Simulation summary

VCoGe [#62]; r²SCAN; volume: 12.6 Å³ per atom
V2Mo [#139]; SevenNet-0 (machine-learned potential); volume: 14.2 Å³ per atom
MgNi5 [Cmmm]; PET-OMat-S (machine-learned potential); volume: 11.6 Å³ per atom
TaPd2Au [#69]; GGA-PBEsol; volume: 15.5 Å³ per atom
Sr2Ca4SeTe5 [#12]; r²SCAN; volume: 33.2 Å³ per atom
CsRb3Sn4Bi4 [Cm]; GGA-PBEsol; volume: 40.5 Å³ per atom
Ti2Au2C [#166]; r²SCAN; volume: 14.7 Å³ per atom
Hg2ZnTe3 [#119]; r²SCAN+D3(BJ); volume: 32.4 Å³ per atom
Nb12Cu3Pb [#202]; PET-MAD-S 1.6 (machine-learned potential); volume: 17.4 Å³ per atom
ZrTiSn [#129]; r²SCAN+SOC; volume: 21.0 Å³ per atom
Mg3BeC2 [#224]; HSE; volume: 11.7 Å³ per atom
Ir3Rh5Sn4 [#6]; r²SCAN; volume: 15.8 Å³ per atom
Mn5Fe2 [#15]; PET-OMat-S (machine-learned potential); volume: 10.6 Å³ per atom
K2NiF4-type dibarium stannate; rigid-ion Morse (force field); volume: 16.4 Å³ per atom [measured: volume 16.17 Å³/atom (diffraction)]
CuBiO3 [#14]; HSE; volume: 14.0 Å³ per atom
hcp Co [P63/mmc]; EAM (force field); volume: 11.1 Å³ per atom [measured: volume 11.08 Å³/atom (diffraction)]